1. TiSnS2Se2 (P3m1): r2SCAN+rVV10 theoretical largest energy gap near the Fermi level 0.319 eV, theoretical electronic gap between occupied and empty levels 0.319 eV
2. Ca2ZnO3 (Cmc21), P substituting for O (4-fold site), 1 in 24: DD-PBE0 (remark: doubtful) theoretical largest energy gap near the Fermi level 2.314 eV
3. In₂Ga₃P₄As (Cm, no. 8), neutral point defect V_{P} (next to 2 Ga and 2 In), supercell of 30 atoms: DFT (PBEsol) theoretical largest energy gap near the Fermi level 0.424 eV, theoretical electronic gap between occupied and empty levels 0.000 eV
4. Al₆As₅Sb (Pmm2, no. 25): DD-RSH-CAM theoretical largest energy gap near the Fermi level 1.563 eV, theoretical electronic gap between occupied and empty levels 1.563 eV
5. MgCdO2 (Pmmn), neutral O vacancy (next to 4 Cd and 2 Mg), 32-atom cell: DFT-LDA theoretical largest energy gap near the Fermi level 1.301 eV, theoretical electronic gap between occupied and empty levels 1.301 eV
6. NaAcFeH6 (P3m1), neutral H vacancy (site 2 of 2), 27-atom cell: hybrid DFT (HSE06) theoretical largest energy gap near the Fermi level 1.952 eV, theoretical electronic gap between occupied and empty levels 1.952 eV, M_tot per cell 1 μ_B, highest spin magnetic moment among all atomic sites 0.399 μ_B
7. Mg₂Hg₃Zn₂SbTe₆ (P1, no. 1), dopants far apart: hybrid DFT (HSE06) (remark: doubtful: the cells may differ in a second way, such as a distortion that only some of them made, so their differences needn't come from the stated change) theoretical largest energy gap near the Fermi level 0.992 eV
8. SrAlSiN₃ (P2₁, no. 4): hybrid DFT (HSE06) theoretical largest energy gap near the Fermi level 4.613 eV, theoretical electronic gap between occupied and empty levels 4.613 eV
9. GaAl₅As₄Sb₂ (P2, no. 3), point defect Be_{Al} (site 1 of 3), 1 out of 10: hybrid DFT (HSE06) theoretical largest energy gap near the Fermi level 1.336 eV, theoretical electronic gap between occupied and empty levels 0.000 eV
10. GeSH₂ (Cm, no. 8): vdW-DF3-opt1 theoretical largest energy gap near the Fermi level 2.266 eV, theoretical electronic gap between occupied and empty levels 2.266 eV
11. ScAgV2O7 (C2), neutral O vacancy (site 3 of 4), 33-atom cell: DFT (PBEsol) theoretical largest energy gap near the Fermi level 1.478 eV, theoretical electronic gap between occupied and empty levels 0.000 eV
12. Ti₃SiO₈ (Cm, no. 8), neutral point defect Tiᵢ, supercell of 36 atoms: EV93 theoretical largest energy gap near the Fermi level 2.592 eV, theoretical electronic gap between occupied and empty levels 0.048 eV
13. Sc₄InGaN₆ (Pm, no. 6): mBJ theoretical largest energy gap near the Fermi level 1.763 eV, theoretical electronic gap between occupied and empty levels 1.763 eV
14. Ga₃PAsSb (P-4m2, no. 115), neutral point defect Pᵢ, supercell of 24 atoms: TASK theoretical largest energy gap near the Fermi level 0.603 eV, theoretical electronic gap between occupied and empty levels 0.000 eV
15. 2H β-CuCNS: hybrid DFT (HSE06) theoretical largest energy gap near the Fermi level 3.197 eV, theoretical electronic gap between occupied and empty levels 3.197 eV [observed: band gap 3.6 eV]
16. Ga₃Al₄P₇ (R3, no. 146), neutral point defect V_{Al} (site 1 of 2), supercell of 28 atoms: PBEsol+D3(BJ) (remark: doubtful: the moment doesn't fit the electron count, so bands are partly filled on this k-mesh) theoretical largest energy gap near the Fermi level 1.128 eV, theoretical electronic gap between occupied and empty levels 0.000 eV